NiTiGe (No. 62), +1.5% biaxial strain in (001), no Poisson relaxation | DFT-PBEsol | lowest ω_opt(Γ) (< 0 if imaginary) 105.6 cm^-1
Rb2InBiI6 (R3), at 1 GPa | MACE-MPA-0+D3(BJ) (machine-learned potential) (remark: doubtful: it relaxed to a cell whose proportions differ from the given one's by over 8%) | lowest ω_opt(Γ) (< 0 if imaginary) 20.92 cm^-1
Pb₄Se₃Te (No. 12) | vdW-DF3-opt2 | calculated bandgap 0.5 eV
wurtzite gallium(III) phosphide, (101̄0) biaxial strain, ε = +2.4% | DFT (r2SCAN) | calculated smallest direct gap 1.674 eV [experiment: GaP (P63mc): band gap 2.19 eV (nanostructure, film, 10 K, photoluminescence excitation)]
Zn₄Li₅ (No. 164) | DFT-PBEsol | atomic volume 14 A^3/atom
TiSnGe₂Te₂ (No. 99), +2.4% uniaxial deformation along [001] | hybrid DFT (HSE06) | atomic volume 22 A^3/atom
AlSc₂Rb₃Sb₃H₃ (No. 146) | MS1 | calculated bandgap 1.9 eV
Sc4TiN4 (I4/m) | DFT (r2SCAN) | calculated bandgap 0.0 eV
Zn₃S₂Se (No. 119), (100) biaxial strain, ε = -1% | DFT (LDA) | calculated smallest direct gap 1.525 eV
L12 Pd₃Pt, (001) biaxial strain, ε = -2% | DFT-PBEsol (remark: doubtful) | average v_F 2.630 10⁵ m/s
cubic inverse perovskite SnBa₃N | vdW-DF-cx | density of states N(E) averaged over approximately E_F ± 0.2 eV 1.417 states/eV per atom
ZrTa₂C₃ (No. 71) | DFT-PBEsol | electron-phonon resistivity at 300 K 16 micro-ohm cm
Ag₂Au₃ (No. 12), (001) biaxial strain, ε = -1.2% | DFT (r2SCAN) | longest center-to-vertex distance in the Ag coordination polyhedron 2.949 Å | lattice strain Δd/d_0 of the (001) planes 1.867 %
RuSrSi₃ (No. 107) | hybrid DFT (HSE06) | density of states N(E) averaged over approximately E_F ± 0.2 eV 0.358 states/eV per atom
NiIr₂CoSi₂ (No. 82) | PET-OMat-S (machine-learned potential) | formation energy per atom -0.4 eV atom⁻¹
Mn₂SrSb₂ (No. 164), (0001) biaxial strain, ε = -2% | r2SCAN+SOC (remark: not the ground state) | density of states N(E) averaged over approximately E_F ± 0.2 eV 0.740 states/eV per atom | largest on-site spin moment 3.953 μ_B | maximum absolute m_orb over all atomic sites 0.025 μ_B
NbB4 (Immm), on the lattice of CrB4 | hybrid DFT (HSE06) (remark: without LO-TO splitting) | maximum zone-center phonon frequency (no LO-TO splitting) 1144 cm^-1
strontium zinc oxide (No. 152) | hybrid DFT (HSE06) | formation energy per atom -2.1 eV atom⁻¹
ZnCa₃ (No. 221), using the Ca₃Mg cell parameters | DFT (LDA) | density of states N(E) averaged over approximately E_F ± 0.2 eV 1.230 states/eV per atom
PbCdAg₂S₂Se₂ (No. 42), under +2.4% shear between [100] and [010] | PBEsol+D3 | density of states N(E) averaged over approximately E_F ± 0.2 eV 0.166 states/eV per atom
AgInC4N4 (P-43m) | DFT (LDA) | total (electronic + ionic) dielectric constant 3
PbSnMg₂S₂Se₂ (No. 8), +2% strain along [001], no Poisson relaxation | PBE0-1/3 | calculated bandgap 2.6 eV
AuNa₂Cl (No. 225) | DFT-PBEsol | B_0 26 GPa
Cs4AuHCl2 (P2/m), +0.5% uniaxial strain along [010] | DFT (r2SCAN) | ΔE vs. the undeformed cell 0.034 meV per atom | uniaxial stress (tension positive) 0.050 GPa
VP4 (C2/m) | DFT-PBEsol | B_0 133 GPa
AlGa₂AuBa (No. 119) | DFT-PBEsol | formation energy per atom -0.5 eV atom⁻¹
Pb4SSe2Te (P4/mmm) | SevenNet-l3i5 (machine-learned potential) | formation energy per atom -0.5 eV atom⁻¹
Ba2Ga2O5 (C2/m) | r2SCAN+D3(BJ)-ATM (remark: doubtful) | m_h* (harmonic average over directions) 1.395 mₑ
Sn₃Co₆V₂Ti (No. 71), external pressure of 4 GPa | DFT (r2SCAN) | length of lattice vector a 4.203 Å | lattice parameter b 5.998 Å | lattice parameter c 12.62 Å | theoretical density 8.974 g/cc | average distance from each atom to its closest neighbor 2.573 Å | smallest first-neighbour distance of tin 2.569 Å
TiV2S4Se2 (P-3m1) | r2SCAN+rVV10 | atomic volume 19 A^3/atom
In2ScAl2N5 (R3m), on the lattice of In2GaAl2N5 | DFT-PBEsol (remark: doubtful) | total (electronic + ionic) dielectric constant 11
Sn₂SeS₃ (No. 166), (0001) biaxial strain, ε = -2.4% | DD-r2SCANH | calculated bandgap 1.8 eV